First-principles data

| Formula | Space group | Case | observed | Method | Remark | Largest local spin magnetic moment μ_spin [μ_B] |
|---|---|---|---|---|---|---|
| NiTa2Cl12 | P-1 | - | - | LDA+U | - | 1.619 |
| BaRhBiO6 | P-31c | - | - | vdW-DF-C09 | - | 0.942 |
| NpSO5 | - | two-dimensional crystal, +1.2% in-plane biaxial strain | - | HISS | - | 0.792 |
| Sc3FeS6 | R-3 | - | - | HSE06 | doubtful: the run may have ended in a false, metastable or unconverged electronic or spin state | 3.960 |
| C16H24Cl4CuN2 | C2 | - | - | rVV10 | - | 0.501 |
| Rb2MoBr5I | I4mm | - | - | mBEEF | - | 1.779 |
| Na2UBr6 | Fm-3m | - | - | PBEsol | - | 1.909 |
| MnO | R-3m | - | ordered moment = 4.61 μB (for Mn, 2 K, neutron powder diffraction) | PBEsol+U | - | 4.427 |